Formula	Space group	System	lab value	Method	Remark	Result
Hf3FeRh2	P4/mmm	(101) surface, 11.9 Å film	-	HSE	doubtful	vacuum work function 3.57 eV
CuPtF6	#148	-	-	PBEsol+DMFT	-	largest long-lived d-shell local moment in the paramagnetic state 0.950 μ_B; largest equal-time local magnetic moment of any d shell 0.985 μ_B
Hf5Ta2C7	P-1	neutral C vacancy (next to 5 Hf and 1 Ta), 28-atom cell, from the pure elements	-	OFR2	doubtful: it includes the strain energy of another functional's geometry	E_form 1.68 eV
ordered MgBr0.5I1.5	#6	-	-	HSE06+D3	-	calculated E_g 4.54 eV
hcp Ba	P63/mmc	(0001) surface, 10.7 Å film	-	r2SCAN+D3(BJ)	-	near-Fermi-level density of states (DOS, window half-width ≈ 0.2 eV) 2.073 states/eV per atom
Mg3Pb5S8	Amm2	-	-	EV93	-	calculated max. energy gap near E_F 1.395 eV; calculated E_gap (HOMO-LUMO) 1.395 eV
Nb6PdGa	Pm-3	neutral Nb-on-Ga antisite, 32-atom cell	-	HSEsol	-	near-Fermi-level density of states (DOS, window half-width ≈ 0.4 eV) 0.936 states/eV per atom
clinohedrite (CaH2ZnSiO5)	-	neutral oxygen self-interstitial, pure-element reservoirs, 40-atom supercell	-	LDA	doubtful: it includes the strain energy of another functional's geometry	E_form 0.69 eV
SrAg6Zn6	C2/m	-	-	HSE	-	near-Fermi-level density of states (DOS, window half-width ≈ 0.4 eV) 0.279 states/eV per atom
Sc4SnC2Se	#187	-	-	revTPSS	-	near-Fermi-level density of states (DOS, window half-width ≈ 0.4 eV) 0.247 states/eV per atom
HgZn2S2Se	P3m1	(11-20) surface, 4.0 Å film	-	GGA-PBEsol	-	surface energy per unit area 0.28 J/m²
Pd3CuZn(010) slab	#63	8.3 Å thick film	-	GGA-PBEsol	doubtful	vacuum work function 5.02 eV
MoBr2Cl2	#12	-	-	rVV10	-	E_mix (ref. MoBr4 and MoCl4, both C2/m) -8.787 meV/atom; ν (Hill average) 0.308
MgZn2SSe2(11-20) slab	#156	4.0 Å thick film	-	AM05	-	calculated smallest valence-to-conduction band gap at the same k-point 3.049 eV
Au4Ag3Al(110) slab	#123	10.5 Å thick film	-	GGA-PBEsol	doubtful	near-Fermi-level density of states (DOS, window half-width ≈ 0.2 eV) 0.298 states/eV per atom
LaFeGe3	#107	-	volume = 19.01 Å³/atom (295 K, diffraction)	GGA-PBEsol	-	cell volume per atom 18.3 Å3/atom